Crystal, Symmetry, System, Method, Result, expt.
P2Se, P21/m, "Pb substituting for P (next to 3 P), 1 in 16", r2SCAN+D3(BJ), a 5.500 Å; unit cell dimension b 3.387 Å; c-axis lattice parameter 7.462 Å; average distance from the dopant site to its 3 nearest neighbors 2.737 Å; per-atom volume change ΔV/V_0 4.560 %, -
α-TeO₂, -, "vanadium replacing tellurium, 1 in 8", r2SCAN meta-GGA, a 4.841 Å; c-axis lattice parameter 7.633 Å; average distance from the dopant site to its 4 nearest neighbors 1.804 Å; per-atom volume change ΔV/V_0 -1.296 %, -
NaBaBO₃, "C2/m, no. 12", -, r2SCAN meta-GGA, a 9.569 Å; unit cell dimension b 5.561 Å; c-axis lattice parameter 6.154 Å, "a = 9.561, b = 5.561, c = 6.173 Å (diffraction, on the paper's own axes)"
LaRuGe₃, "I4mm, no. 107", -, r2SCAN meta-GGA, a 4.435 Å; c-axis lattice parameter 10.14 Å, -
NaAgIn₂Te₄, "I4̄2m, no. 121", "silicon replacing indium (Si_{In}), 1 in 10", r2SCAN meta-GGA, a 6.422 Å; c-axis lattice parameter 13.87 Å; average distance from the dopant site to its 4 nearest neighbors 2.582 Å; per-atom volume change ΔV/V_0 -0.647 %, -
Hf₃Zr₂CN₄, "I4/mmm, no. 139", "tantalum replacing zirconium (Ta_{Zr}), 1 in 10", r2SCAN meta-GGA, a 3.227 Å; c-axis lattice parameter 22.84 Å; average distance from the dopant site to its 6 nearest neighbors 2.241 Å; per-atom volume change ΔV/V_0 -0.572 %, -
SrCu3O4, Cmmm, "In substituting for Cu (site 1 of 2), 1 in 12", DFT (PBEsol), a 5.506 Å; unit cell dimension b 10.92 Å; c-axis lattice parameter 3.555 Å; average distance from the dopant site to its 4 nearest neighbors 2.139 Å; per-atom volume change ΔV/V_0 1.636 %, -
GaGeTe, "C2/m, no. 12", -, rev-vdW-DF2, a 7.092 Å; unit cell dimension b 4.105 Å; c-axis lattice parameter 11.87 Å; ρ_calc 5.292 g/cm^3; average nearest-neighbour interatomic distance 2.532 Å; mean interatomic distance between tellurium and its 3 nearest neighbouring atoms 2.690 Å, "GaGeTe (rhombohedral, R-3m): density = 5.46 g/cm³ (calculated from lattice parameters, X-ray)"
IrSn, "P3̄m1, no. 164", "cadmium replacing iridium (Cd_{Ir}), 1 in 18", r2SCAN meta-GGA, a 4.019 Å; c-axis lattice parameter 5.624 Å; average distance from the dopant site to its 8 nearest neighbors 2.857 Å; per-atom volume change ΔV/V_0 1.340 %, -
La₄GeP₂Se, "P2/m, no. 10", -, r2SCAN meta-GGA, a 7.517 Å; unit cell dimension b 4.317 Å; c-axis lattice parameter 7.527 Å, -
LaCr₄Al₈, "C2/m, no. 12", "lead replacing aluminum (Pb_{Al}) (14-fold site), 1 in 16", DFT (PBEsol), a 10.38 Å; unit cell dimension b 9.017 Å; c-axis lattice parameter 5.032 Å; average distance from the dopant site to its 14 nearest neighbors 2.995 Å; per-atom volume change ΔV/V_0 2.317 %, -
HfCo₄As₂, "P4₂/mnm, no. 136", "gallium replacing arsenic (Ga_{As}), 1 in 8", r2SCAN meta-GGA, a 7.001 Å; c-axis lattice parameter 3.772 Å; average distance from the dopant site to its 6 nearest neighbors 2.375 Å; per-atom volume change ΔV/V_0 -0.270 %, -
IrPdCuGa, "F4̄3m, no. 216", "tin replacing gallium (Sn_{Ga}), 1 in 8", r2SCAN meta-GGA, a 6.025 Å; average distance from the dopant site to its 8 nearest neighbors 2.666 Å; per-atom volume change ΔV/V_0 1.521 %, -
Ni₁₂ZnSb₃, "P4/mmm, no. 123", "silver replacing nickel (Ag_{Ni}) (site 3 of 5), 8.33% Ag", r2SCAN meta-GGA, a 3.800 Å; c-axis lattice parameter 14.05 Å; average distance from the dopant site to its 12 nearest neighbors 2.698 Å; per-atom volume change ΔV/V_0 4.338 %, -
Rb₅Cl₄I, "C2/m, no. 12", -, HSE06 hybrid DFT, a 15.98 Å; unit cell dimension b 4.811 Å; c-axis lattice parameter 11.85 Å; ρ_calc 2.913 g/cm^3; average nearest-neighbour interatomic distance 3.327 Å; conventional-cell β 119.4 degrees, -
ilmenite-type CaSnO₃, -, "silver replacing tin (Ag_{Sn}), 1 in 6", r2SCAN meta-GGA, a 5.529 Å; c-axis lattice parameter 15.33 Å; average distance from the dopant site to its 6 nearest neighbors 2.124 Å; per-atom volume change ΔV/V_0 0.042 %, -